First-principles data

According to LDA, rock-salt indium arsenide [Fm-3m] ((111) plane strained biaxially by +1.6%, remaining dimensions unchanged) (remark: without LO-TO splitting) has a highest zone-center phonon frequency of 116 cm⁻¹. In experiments on unstrained InAs (F-43m), the highest zone-centre phonon is 217 cm⁻¹ (at room temperature, by Raman scattering).
At the PBE level, argutite (germanium dioxide) (uniaxial strain ε = -1.6% along [100]) (remark: without LO-TO splitting) shows a highest zone-center phonon frequency of 794 cm⁻¹. In the lab, unstrained GeO2 (rutile, P42/mnm) shows a highest zone-centre phonon of 870 cm⁻¹ (single crystal, B2g, Raman).
According to Stillinger-Weber (force field), HgZn5S6 [P3m1] (remark: without LO-TO splitting) has a highest zone-center phonon frequency of 465 cm⁻¹.
At the SCAN level, B1 zinc sulfide (remark: doubtful; without LO-TO splitting) shows a highest zone-center phonon frequency of 143 cm⁻¹. Measurements on ZnS (F-43m) find a highest zone-centre phonon of 278 cm⁻¹ (at 16 K, by Raman scattering).
According to rigid-ion Morse (force field), MgZnO2 [Cmmm] (+1.6% biaxial strain in the (001) plane) (remark: without LO-TO splitting) has a highest zone-center phonon frequency of 698 cm⁻¹.
According to PBEsol, rubidium bromide (RbBr) [P63/mmc] (remark: without LO-TO splitting) has a highest zone-center phonon frequency of 94 cm⁻¹. In experiments on RbBr (Fm-3m), the highest zone-centre phonon is 88 cm⁻¹ (film, far-infrared transmission).
According to SevenNet-l3i5 (machine-learned potential), Ti5NiGe3Si3 [Imm2] (remark: doubtful: it relaxed to a cell whose proportions differ from the given one's by over 8%; without LO-TO splitting) has a highest zone-center phonon frequency of 382 cm⁻¹.
According to PBE, rutile (titanium dioxide) (remark: without LO-TO splitting) has a highest zone-center phonon frequency of 769 cm⁻¹. Measurements on it find a highest zone-centre phonon of 826 cm⁻¹ (rutile, Raman).
At the MACE-MPA-0 (machine-learned potential) level, Ag5CuSn2 [Pm] (remark: without LO-TO splitting) shows a highest zone-center phonon frequency of 143 cm⁻¹.
At the SevenNet-0 (machine-learned potential) level, Co2PdSi6 [I4/mmm] (remark: without LO-TO splitting) shows a highest zone-center phonon frequency of 382 cm⁻¹.
According to PW91, ordered Sc0.5In0.5N [P4/mmm] (remark: without LO-TO splitting) has a highest zone-center phonon frequency of 494 cm⁻¹.
At the PET-MAD-S 1.6 (machine-learned potential) level, K2TaSbO6 [P4/mmm] (remark: without LO-TO splitting) shows a highest zone-center phonon frequency of 812 cm⁻¹.
According to MACE-MPA-0 (machine-learned potential), TiCrC [P3m1] (remark: without LO-TO splitting) has a highest zone-center phonon frequency of 500 cm⁻¹.
According to GFN1-xTB (tight binding), Ge3Si [P-3m1] (-0.8% uniaxial strain along [0001]) (remark: without LO-TO splitting) has a highest zone-center phonon frequency of 324 cm⁻¹.
According to PET-MAD-S 1.6 (machine-learned potential), W2MoO9 [Cmmm] (remark: without LO-TO splitting) has a highest zone-center phonon frequency of 928 cm⁻¹.
According to PBEsol, InGaAlP3 [P3m1] (remark: without LO-TO splitting) has a highest zone-center phonon frequency of 435 cm⁻¹.
At the PBEsol level, ordered Ga0.5Al0.5P0.25As0.75 [P-4m2] (-1% (001) biaxial strain) (remark: without LO-TO splitting) shows a highest zone-center phonon frequency of 425 cm⁻¹.
According to MACE-MPA-0 (machine-learned potential), Bi2SbTe2S [P-3m1] (remark: without LO-TO splitting) has a highest zone-center phonon frequency of 133 cm⁻¹.
At the SevenNet-l3i5 (machine-learned potential) level, Bi2AlFeO6 [R3] (remark: without LO-TO splitting) shows a highest zone-center phonon frequency of 637 cm⁻¹.
According to PET-OMat-S (machine-learned potential), RbZn4As3 [P4/mmm] (-0.75% (001) biaxial strain) (remark: without LO-TO splitting) has a highest zone-center phonon frequency of 213 cm⁻¹.
At the PBEsol level, silicon (Si) [C2/m] (uniaxial strain ε = +3.6% along [100]) (remark: without LO-TO splitting) shows a highest zone-center phonon frequency of 525 cm⁻¹. Measurements on unstrained Si (diamond, Fd-3m) find a highest zone-centre phonon of 520.2 cm⁻¹ (single crystal, 298 K, Raman scattering).
According to SevenNet-0 (machine-learned potential), MgAl2N2F2 [F-43m] (remark: without LO-TO splitting) has a highest zone-center phonon frequency of 720 cm⁻¹.
According to LDA, ordered Si0.5Ge0.25Sn0.25 [Pmm2] (+1% (001) biaxial strain) (remark: without LO-TO splitting) has a highest zone-center phonon frequency of 445 cm⁻¹.
At the r2SCAN level, lithium nitride hydride (Li4NH) [I41/a] (+2% (100) biaxial strain) (remark: without LO-TO splitting) shows a highest zone-center phonon frequency of 905 cm⁻¹. Experimentally, unstrained Li4NH (I41/a) has a highest zone-centre phonon of 775 cm⁻¹ (powder, Raman spectroscopy).
At the SevenNet-0 (machine-learned potential) level, NaLaRu2O6 [I-42m] (remark: without LO-TO splitting) shows a highest zone-center phonon frequency of 552 cm⁻¹.
At the PBE+D3(BJ) level, ordered TiS1.5Se0.5 [P3m1] (remark: without LO-TO splitting) shows a highest zone-center phonon frequency of 392 cm⁻¹.
According to PET-OMAD-S (machine-learned potential), ZnSiN2 [P3m1] (-1.6% uniaxial strain along [1-100]) (remark: without LO-TO splitting) has a highest zone-center phonon frequency of 1007 cm⁻¹.
At the LAK level, B2 ruthenium aluminide [Pm-3m] (under 12 GPa pressure) (remark: without LO-TO splitting) shows a highest zone-center phonon frequency of 348 cm⁻¹.
According to MACE-MPA-0 (machine-learned potential), Be3InPSb2 [P-6m2] (remark: without LO-TO splitting) has a highest zone-center phonon frequency of 495 cm⁻¹.
According to PBEsol, NbP [Fm-3m] (remark: without LO-TO splitting) has a highest zone-center phonon frequency of 303 cm⁻¹. When NbP (I41md) is measured, the highest zone-centre phonon is 391 cm⁻¹ (single crystal, Raman at room temperature).
According to PET-OMAD-S+D3(BJ) (machine-learned potential), MgSnN2 [I-42d] (remark: without LO-TO splitting) has a highest zone-center phonon frequency of 649 cm⁻¹.
According to PET-MAD-S 1.6 (machine-learned potential), Pb2YTaF12 [C222] (remark: without LO-TO splitting) has a highest zone-center phonon frequency of 620 cm⁻¹.